{"compound": "hcp Co", "space_group": "P6_3/mmc", "method": "DFT-HSE06", "calculated band-gap energy [eV]": 0.00, "lab value": "band gap 0 eV (a metal, no gap)"}
{"compound": "Al3InSb3As", "space_group": "P3m1", "system": "(11-20)-plane biaxial strain: +2%, cell clamped out of plane", "method": "DFT-HSE06", "calculated band-gap energy [eV]": 0.23}
{"compound": "Cr4BC", "space_group": "P4/mbm", "method": "DFT-HSE06", "calculated band-gap energy [eV]": 0.00}
{"compound": "C13H11Br2N2Sb", "space_group": "Cm", "system": "at 2 GPa", "method": "DFT-PBEsol", "calculated band-gap energy [eV]": 1.84}
{"compound": "PbSr4Se5", "space_group": "I4/mmm", "method": "LAK", "calculated band-gap energy [eV]": 1.93}
{"compound": "Al2GaInCu4S8", "space_group": "Amm2", "method": "DFT-HSE06", "calculated band-gap energy [eV]": 1.98}
{"compound": "C14H8Se2", "space_group": "P2_1/c", "system": "-1% (100) biaxial strain", "method": "HSE06+D3(BJ)", "calculated band-gap energy [eV]": 3.10}
{"compound": "Ba2IrCuO6", "space_group": "Fm-3m", "method": "DFT-r2SCAN", "calculated band-gap energy [eV]": 0.00}
{"compound": "AsSe", "space_group": "P2_1/c", "system": "+1% axial strain in the [010] direction", "method": "SCAN0", "calculated band-gap energy [eV]": 2.61, "lab value": "unstrained AsSe (amorphous): optical gap 1.55 eV (298 K, glass; edge at 15% transmission, 0.178 cm thick (absorption about 8 cm-1), optical transmission)"}
{"compound": "IrFeBaO6", "space_group": "P312", "system": "1.5 GPa", "method": "PBEsol+SOC", "calculated band-gap energy [eV]": 0.00}
{"compound": "W3ReS8", "space_group": "P-6m2", "method": "r²SCAN+D3(BJ)", "calculated band-gap energy [eV]": 0.00}
{"compound": "SnSe", "space_group": "I4/m", "system": "+0.8% biaxial strain in the (001) plane", "method": "DFT-HSE06", "calculated band-gap energy [eV]": 1.74, "lab value": "unstrained SnSe (orthorhombic alpha-SnSe, Pnma): band gap 0.96 eV (single crystal, 300 K)"}
{"compound": "AuRh2Y3", "space_group": "P4/mmm", "method": "HSEsol", "calculated band-gap energy [eV]": 0.00}
{"compound": "Nb3SnSe6Te2", "space_group": "P3m1", "system": "4.5 GPa", "method": "DFT-HSE06", "calculated band-gap energy [eV]": 0.00}
{"compound": "KGeP", "space_group": "R3m", "method": "DFT-r2SCAN", "calculated band-gap energy [eV]": 1.04}
{"compound": "D024 TiPt3", "space_group": "P63/mmc", "method": "DFT-HSE06", "calculated band-gap energy [eV]": 0.00}
{"compound": "MoNb2TiO6", "space_group": "R3", "system": "at the lattice parameters of TiV2MoO6", "method": "DFT-HSE06", "calculated band-gap energy [eV]": 0.00}
{"compound": "C5H4N2S2", "space_group": "P2_1/m", "method": "r²SCAN+D3(BJ)-ATM", "calculated band-gap energy [eV]": 0.78}
{"compound": "L12 GaFe3", "space_group": "Pm-3m", "system": "-2.25% axial strain in the [111] direction", "method": "WC", "calculated band-gap energy [eV]": 0.00}
{"compound": "Cs2CAs2", "space_group": "I4/mmm", "method": "SCAN0", "calculated band-gap energy [eV]": 2.77}
{"compound": "In4Ga3As4Sb3", "space_group": "R3m", "system": "8 GPa", "method": "DFT-PBEsol", "calculated band-gap energy [eV]": 0.25}
{"compound": "Mg2BaSi2O7", "space_group": "C2/c", "system": "(001)-plane biaxial strain: +4.5%, cell clamped out of plane", "method": "DFT-HSE06", "calculated band-gap energy [eV]": 5.81}
{"compound": "Au4Ge", "space_group": "P4/nbm", "method": "DFT-HSE06", "calculated band-gap energy [eV]": 0.00}
{"compound": "CuNCO", "space_group": "P2_1/m", "system": "+0.75% (001) biaxial strain", "method": "HSE06+D3", "calculated band-gap energy [eV]": 4.52}
{"compound": "Ta2Y3N5O2", "space_group": "I4/mmm", "system": "10 GPa", "method": "DFT-PBEsol", "calculated band-gap energy [eV]": 0.25}
{"compound": "GaYN2", "space_group": "R-3m", "method": "DFT-HSE06", "calculated band-gap energy [eV]": 2.59}
{"compound": "CsCdSbP2", "space_group": "C2/m", "method": "WC", "calculated band-gap energy [eV]": 0.00}
{"compound": "Ti3W3Al2C4", "space_group": "P3m1", "system": "+0.8% uniaxial strain along [0001]", "method": "WC", "calculated band-gap energy [eV]": 0.00}
{"compound": "TlLa2NaS4", "space_group": "P2/m", "method": "PBE0", "calculated band-gap energy [eV]": 3.10}
{"compound": "Co7Mn", "space_group": "P4/mmm", "method": "DFT-HSE06", "calculated band-gap energy [eV]": 0.00}
{"compound": "ZrSiO4", "space_group": "I4_1/amd", "system": "+2% (110) biaxial strain", "method": "DFT-PBEsol", "calculated band-gap energy [eV]": 4.57, "lab value": "unstrained ZrSiO4 (I41/amd): band gap 7.1 eV (estimate from synchrotron-excited luminescence spectra)"}
{"compound": "Bi2Se3", "space_group": "C2/m", "system": "at 2 GPa", "method": "HSE06+D3", "calculated band-gap energy [eV]": 0.71, "lab value": "Bi2Se3 (tetradymite, R-3m) at ambient pressure: band gap 0.27 eV (298 K)"}